Calculated properties

Compound	Space group	System	Theory	Volume [Å3/atom]	observed
HfTiO4	P-421m	-0.8% biaxial strain in the (001) plane	PBEsol	11.2	-
MgY2SnO6	P-6m2	-	MACE-MPA-0 (machine-learned potential)	13.8	-
C6H6BIO2	P-1	at 1.5 GPa	r2SCAN+D3(BJ)	10.6	C6H6BIO2 (P-1) at ambient pressure: volume 12.37 Å³/atom (193 K, diffraction)
TaP	I41md	+3% biaxial strain in the (100) plane	MACE-MPA-0 (machine-learned potential)	16.1	-
BaCa3Sn2Sb4	C2	-	r2SCAN	31.4	-
Mg2Sc2Pt3	R-3m	(0001) plane strained biaxially by -1.5%	SCAN+rVV10	17.8	-
Au2ZnGeS2Se2	Fmm2	-	SevenNet-l3i5 (machine-learned potential)	23.9	-
Cd2Fe3Ge	R-3m	-	PBEsol	14.3	-
IrPtCo6Si4	Pm	(001) plane strained biaxially by +1%	PBEsol	11.4	-
BaLaFeTaO6	I-4	-	MS2	13.1	-
NbW6Al	R-3m	-	LDA	15.5	-
CrP2 (chromium diphosphide)	P6_3/mmc	-	PBEsol	14.0	-
ordered In2Se0.5S0.5	Amm2	(001) plane strained biaxially by +1.5%	MACE-MPA-0 (machine-learned potential)	28.0	-
HfTaS3Te	P3m1	-	r2SCAN+rVV10	22.7	-
TaS2	R-3m	at 6 GPa	LDA	17.0	TaS2 (Fmm2) at ambient pressure: volume 35.06 Å³/atom (diffraction)
NbWSe5	P2_1/m	-	rev-vdW-DF2	21.7	-
Cs2Ba2PAs	P4mm	-	PBEsol+D3(BJ)	39.1	-
Zr3S	P6_322	-	PBEsol	21.1	-
cubic STO	-	(111) plane strained biaxially by +2.4%	SevenNet-l3i5 (machine-learned potential)	12.7	unstrained SrTiO3 (Pm-3m): volume 11.85 Å³/atom (diffraction)
ordered In0.75Ga0.25Te0.5S0.5	F222	at 1.5 GPa	r2SCAN	27.5	-
Ni2AuIn	F-43m	-	LDA	14.1	-
HfTe3Se	Ama2	-	PBEsol	28.5	-
Co4NiSi5	P4/m	-	SevenNet-l3i5 (machine-learned potential)	11.0	-
Sc4RhCu2In	R-3m	at 16 GPa	r2SCAN	16.2	-